First-principles data

cubic Tl2MnO4 (Fd-3m) by PBE+U → cell length a 9.451 Å
triclinic WMn3O6 (P-1) by r²SCAN → largest local spin magnetic moment μ_spin 4.510 Bohr magnetons [observed: WMn3O6 (Ni3TeO6-type, R3): ordered moment = 4.4 μB (for Mn, 5 K, neutron powder diffraction)]
BaSrMgReO6 (F-43m), -1.5% uniaxial strain along [001] by PBE → cell volume per atom 13.1 Å³/atom
orthorhombic Ni2Pt3PdFe2 (Cmmm) by SevenNet-0 (machine-learned potential) → formation energy from the elements -0.14 eV atom⁻¹
trigonal WNbSe4 (P-3m1), -1.6% biaxial strain parallel to (0001) by r2SCAN+D3(BJ) → cell length a 3.321 Å, cell parameter along the c axis 26.02 Å, D_calc 7.917 g cm⁻³, average nearest-neighbor distance 2.551 Å, shortest Nb–neighbor distance in the first coordination shell 2.568 Å, distance from Nb to its farthest first-shell neighbor 2.569 Å
orthorhombic MnCdTe2 (Cmmm), +1% biaxial strain parallel to (100) by CHGNet 0.3.0 (machine-learned potential) → energy relative to the unstrained structure 1.040 meV per atom, half-trace of the in-plane stress tensor (compression negative) 0.601 GPa
orthorhombic MoWO6 (Pmm2), under biaxial strain of +2.4% in the (001) plane, other dimensions fixed by HSE06@PBE → calculated minimum direct energy gap 2.247 eV
orthorhombic NbZrHf2O8 (C222) by MACE-MPA-0 (machine-learned potential) → G_Hill 43.10 GPa, VRH Young's modulus 117.8 GPa, VRH Poisson's ratio 0.367, polycrystalline P-wave velocity 5.609 km s⁻¹, S-wave velocity of the polycrystalline material 2.571 km s⁻¹, elastic-constant Debye temperature TD 356.2 K
Mg6ZnSe7 (R-3m) by MACE-MPA-0 (machine-learned potential) → formation energy from the elements -1.12 eV atom⁻¹
orthorhombic Ti2LaKO6 (Amm2) by PBE (remark: without LO-TO splitting) → highest optical phonon frequency at Γ 709 cm⁻¹
cubic LaBaLiTeO6 (F-43m), at 4 GPa by PBE → cell volume per atom 12.7 Å³/atom
tausonite (strontium titanium oxide) by WC → VRH Poisson's ratio 0.239, polycrystalline P-wave velocity 8.152 km s⁻¹, S-wave velocity of the polycrystalline material 4.773 km s⁻¹, elastic-constant Debye temperature TD 691.4 K [observed: Poisson's ratio = 0.237, longitudinal speed of sound = 8.03 km/s (perovskite structure, polycrystal), transverse speed of sound = 4.77 km/s (perovskite, isotropic aggregate value), Debye temperature = 490 K]
cinnabar-type mercuric telluride, at 3 GPa by MACE-MPA-0 (machine-learned potential) (remark: without LO-TO splitting) → highest optical phonon frequency at Γ 163 cm⁻¹ [observed: HgTe (zinc blende, F-43m): highest zone-centre phonon = 116 cm⁻¹ (film, 1.5 K, resonant Raman scattering)]
Ge2CdZnO4 (Pm) by PBE → D_calc 5.172 g cm⁻³, average nearest-neighbor distance 2.012 Å, cell length a 5.722 Å, b lattice parameter 3.509 Å, cell parameter along the c axis 6.199 Å, conventional-cell β 93.27 °
trigonal Ge2SbGaTe5 (P3m1) by PBE+SOC (remark: doubtful: it includes the strain energy of another functional's geometry) → formation energy from the elements -0.11 eV atom⁻¹
tetragonal Pt2Si (diplatinum silicide) (I4/mmm), +1.6% biaxial strain parallel to (110) by PBE (remark: without LO-TO splitting) → highest optical phonon frequency at Γ 301 cm⁻¹